silicon carbide (SiC) [Cm], -0.8% axial strain in the [010] direction
functional: PBEsol
DOS within ~0.2 eV of EF: 0.222 states/eV per atom
elastic strain energy: 0.555 meV per atom
uniaxial stress (+ tensile, − compressive): -1.504 GPa

lithium bromide (LiBr) [I4/mmm]
functional: rev-vdW-DF2
calculated bandgap: 4.5 eV
experimental value: LiBr (Fm-3m): band gap = 7.9 eV

Ca2MgH4Sb2O10 [P-1], lattice fixed to that of Ca2MgH4P2O10
functional: HSE06@PBE
calculated bandgap: 4.5 eV

cubic SrTiO3 [Pm-3m], -0.75% biaxial strain in the (111) plane
functional: LDA
calculated direct gap Eg,dir: 2.106 eV
experimental value: unstrained SrTiO3 (cubic perovskite, Pm-3m): smallest direct gap = 3.77 eV (single crystal, 300 K, spectroscopic ellipsometry)

Co3Cu4 [R-3m], ε_biax = +1% in the (0001) plane
functional: PBEsol
V/N: 11 Å³ per atom

RuNi2Si6 [P-3m1]
functional: PBE
D_calc: 5.080 g/cm³
average nearest-neighbour interatomic distance: 2.375 Å
unit cell dimension a: 3.895 Å
unit cell dimension c: 9.628 Å
average of the 8 shortest interatomic distances from the Ru site: 2.430 Å

K2Sn2CS [P3m1]
functional: r²SCAN
remark: doubtful: it includes the strain energy of another functional's geometry
formation energy per atom: 0.1 eV per atom

GaAlP2 [P-4m2]
functional: LDA
softest optical mode frequency at q = 0 (negative if unstable): 118.6 1/cm
average ε∞: 9.450

zirconium silicate (ZrSiO4) [I-4m2]
functional: PBE
V/N: 12 Å³ per atom
experimental value: ZrSiO4 (I41/amd): volume = 10.97 Å³/atom (diffraction)

WC-type niobium nitride, lattice fixed to that of WN
functional: PBE
softest optical mode frequency at q = 0 (negative if unstable): 545.3 1/cm

B2 TiZn [Pm-3m], ε_biax = -0.8% in the (001) plane
functional: PBE
elastic strain energy: 0.917 meV per atom
avg. in-plane stress (+ = tension): -0.857 GPa

Sr2ZrPbO6 [P4/m]
functional: PBEsol
formation energy per atom: -2.6 eV per atom